Hg<sub>3</sub>SeTe<sub>2</sub> [Imm2, #44] | r2SCAN+rVV10, from the elastic constants | compressional wave speed in the polycrystal 2.83 km/s | polycrystalline transverse sound velocity 1.28 km/s | Debye characteristic temperature from elastic data 132 K
calcium lanthanum zirconium sulfide (Ca<sub>3</sub>La<sub>2</sub>Zr<sub>3</sub>S<sub>12</sub>) [P-62m, #189], nonmagnetic calculation | r²SCAN | ΔH<sub>f</sub> -2.19 eV/atom
calcium gallium zirconium oxide (Ca<sub>23</sub>GaZr<sub>4</sub>O<sub>32</sub>) [Cm, #8] | r2SCAN0 | ΔH<sub>f</sub> -3.26 eV/atom
indium aluminum phosphide (In<sub>2</sub>AlP<sub>3</sub>) [I-4m2, #119], (1 1 2) surface | r2SCAN+rVV10 | γ<sub>surf</sub> 1.19 J m-2
La4Zn2O [I4/mmm] | r2SCAN+rVV10 | density 6.27 g/cc | ΔE vs. competing phases 43 meV atom⁻¹ | E<sub>coh</sub> 4.35 eV/atom | N(E<sub>F</sub>) 0.42 per eV per atom
ordered Hf<sub>0.75</sub>Ti<sub>0.25</sub>O<sub>2</sub> [P-1, #2] | r²SCAN | magnetic moment per atom 0.00 μB/atom
intermetallic Ti<sub>3</sub>Nb<sub>2</sub>Mo [P2<sub>1</sub>/m, #11], (0 1 2) surface | r²SCAN | work function 4.20 eV
GaO<sub>4</sub>P [C222<sub>1</sub>, #20] | HSE06 | calculated minimum vertical gap between the valence and conduction bands 6.61 eV | calculated band gap in the presence of spin-orbit coupling 6.61 eV | density 3.07 g/cc | ΔE vs. competing phases 5 meV atom⁻¹; vs expt.: density 3.26 g/cm³ (orthorhombic (pseudotetragonal), metastable modification, X-ray density); GaO4P (P3121): band gap 7.1 eV